Simulation summary

hexagonal ordered InSe0.75S0.25 (#194) by r²SCAN+rVV10 → shear modulus 15 GPa, Young's modulus 39 GPa
monoclinic Ti6ON5 (10-1) surface (#12) by r²SCAN → surface energy σ 1.51 J/m2
monoclinic Ho2WO6 (#13) by r²SCAN → compression modulus 175 GPa
triclinic Rb2Pb4O7 (#2) by r²SCAN → formation energy -1.27 eV per atom
orthorhombic BaLaGaO4 (#19) by r²SCAN → atomic volume 15.3 Å^3/atom; vs experimental value: volume = 15.42 Å³/atom (diffraction)
monoclinic TlCuTe (#11) by r²SCAN+rVV10 → compression modulus 38 GPa
rhombohedral La2GeS (10-14) surface (#166) by RPBE → energy of hydrogen adsorption with the revised Perdew–Burke–Ernzerhof (RPBE) functional -0.19 eV
orthorhombic CaGd2Ni2Sn7 (010) surface (#65) by r²SCAN (remark: on (010), next to Ca and Sn) → energy barrier for dissociating gaseous H2 on the surface (r²SCAN) 0.422 eV, activation barrier E_a for H2(ads) dissociation calculated with the r2SCAN functional 0.54 eV, E_TS for H2 dissociation in r2SCAN 0.42 eV
Ca3AgAl3Ge2 (P-62m) by r²SCAN+rVV10 → formation energy -0.46 eV per atom
L12 MgPt3 by PBEsol → compression modulus 212 GPa
orthorhombic Rb2TiP2 (010) surface (#72) by r²SCAN+rVV10 → electron affinity at the semilocal level 1.58 eV, semi-local DFT ionization potential (IP) 2.22 eV
Hf4GaN2 (Cmcm), (023) surface by PBEsol → surface energy σ 2.11 J/m2
orthorhombic Zr2Se (100) surface (#58) by r²SCAN → work function Φ 3.83 eV
hexagonal Zr5Al3C (#193) by r²SCAN → elongation of the Wulff shape 1.05, equilibrium morphology flatness 1, area fraction of the dominant facet family in the Wulff shape 32 %, area-weighted mean surface energy from the Wulff construction 1.82 J/m2, E_f of a 5 nm nanoparticle -0.305 eV per atom, sphericity (Wulff construction) 0.97
orthorhombic Y2Te3 (#70) by r²SCAN → crystallographic density D_x 5.26 g/cm3, ΔE vs. competing phases -97 meV atom⁻¹, cohesion energy 4.71 eV per atom
cubic Dy3In5O12 (#230) by HSE06+D3 → crystallographic density D_x 7.81 g/cm3, ΔE vs. competing phases 99 meV atom⁻¹
orthorhombic CaMgAl (100) surface (#74) by r²SCAN → surface energy σ 0.90 J/m2
rhombohedral Zr2VAl3 (#166) by r²SCAN → mean E_vac for a set of vacancies 2.70 eV
rhombohedral AuOCl (#148) by G0W0 with spin-orbit coupling → calculated band-gap energy 2.67 eV
orthorhombic Pd(IO3)2 (#61) by HSE06 → calculated min. direct gap 3.02 eV
hexagonal Sc4InN3 (#194) by r²SCAN → crystallographic density D_x 4.93 g/cm3, ΔE vs. competing phases -2 meV atom⁻¹, cohesion energy 5.88 eV per atom, N(E_F) 0.24 per eV per atom
tetragonal Y7V8AsO32 (#82) by r²SCAN → crystallographic density D_x 4.79 g/cm3, ΔE vs. competing phases 59 meV atom⁻¹, cohesion energy 6.40 eV per atom
Cu3Au-type ZrPt3 (111) surface by r²SCAN → work function Φ 5.04 eV
Th(TeO3)2 (P21/c) by HSE06 → calculated min. direct gap 5.06 eV
LiTiSi2O6 clinopyroxene (#15) by r²SCAN (remark: the magnetic order is undecided) → magnetic moment per atom 0.10 μ_B/atom
tetragonal BiCoC3O3 (#141) by r²SCAN+rVV10 → magnetic moment per atom 0.00 μ_B/atom
orthorhombic RuTaO4 (#65) by r²SCAN → shear modulus 85 GPa, Young's modulus 229 GPa
rhombohedral ZnIn4P4S (#160) by HSE06+D3 → magnetic moment per atom 0.00 μ_B/atom
BaUO4 (Pbcm) by HSE06 → calculated min. direct gap 4.04 eV
tetragonal Mg2TiO4 (#139) by r²SCAN → crystallographic density D_x 3.44 g/cm3, ΔE vs. competing phases 416 meV atom⁻¹, cohesion energy 5.53 eV per atom; vs experimental value: Mg2TiO4 (spinel, Fd-3m): density = 3.53 g/cm³ (X-ray density)
rhombohedral Co10Ge3O16 (#166) by r²SCAN+U → compression modulus 182 GPa
Tb2MnSbO7 (Imma) by r²SCAN+U (remark: 4f moments left out; the magnetic order is undecided) → magnetic moment per atom 0.00 μ_B/atom